First-principles data

At the r2SCAN+SOC level, Pb$_6$MoO$_{12}$B$_2$ [Cmcm, No. 63] shows a r2SCAN band gap with spin-orbit coupling of 2.35 eV.
As measured, PdS2 (Pbca) has a band gap of 0.8 eV (powder, upper end of quoted experimental range 0.7-0.8 eV). According to r2SCAN+SOC, the palladium sulfide PdS$_2$ [C2/m, No. 12] has a r2SCAN band gap with spin-orbit coupling of 0.17 eV.
According to r2SCAN+SOC, SnAg$_2$TeS$_2$ [Imm2, No. 44] has a r2SCAN band gap with spin-orbit coupling of 0.37 eV.
According to r2SCAN+SOC, CaSn(BO3)2 [R-3] has a r2SCAN band gap with spin-orbit coupling of 4.73 eV.
At the r2SCAN+SOC level, RbAsF$_6$ [R$\bar{3}$, No. 148] shows a r2SCAN band gap with spin-orbit coupling of 6.65 eV.
At the r2SCAN+SOC level, BaTlBi intermetallic [P3m1, No. 156] shows a r2SCAN band gap with spin-orbit coupling of 0.19 eV.
According to r2SCAN+SOC, the calcium bismuth oxide CaBi$_2$O$_4$ [C2/m, No. 12] has a r2SCAN band gap with spin-orbit coupling of 2.15 eV.
According to r2SCAN+SOC, Y$_2$CS [R$\bar{3}$m, No. 166] has a r2SCAN band gap with spin-orbit coupling of 0.10 eV.
At the r2SCAN+SOC level, Ca$_2$TeAt$_2$ [P$\bar{3}$m1, No. 164] shows a r2SCAN band gap with spin-orbit coupling of 2.07 eV.
According to r2SCAN+SOC, C$_5$H$_5$BrCuN$_3$O$_2$ [P2$_1$/c, No. 14] has a r2SCAN band gap with spin-orbit coupling of 0.67 eV.
At the r2SCAN+SOC level, ordered Rb$_{0.5}$Li$_{0.5}$LaS$_2$ [Cmcm, No. 63] shows a r2SCAN band gap with spin-orbit coupling of 2.33 eV.
As measured, SiO2 (quartz, P3121) has a band gap of 9.0 eV (approximate). At the r2SCAN+SOC level, coesite (SiO$_2$) shows a r2SCAN band gap with spin-orbit coupling of 6.53 eV.